Calculated properties

We ran PET-OMAD-S (machine-learned potential) on zinc blende cadmium(II) telluride (F-43m) (-0.5% uniaxial strain along [001]) (remark: without LO-TO splitting) and found that its highest zone-center phonon is 144 cm-1. In the lab, unstrained CdTe (F-43m) shows a highest zone-centre phonon of 141 cm⁻¹ (Raman scattering).